Benchmark for YCo9Si4 (I4/mcm)

Lattice constant a
- calculated, DFT (PBE): 7.694 Å
- lab: 7.754 Å (single crystal, 295 K, single-crystal X-ray diffraction)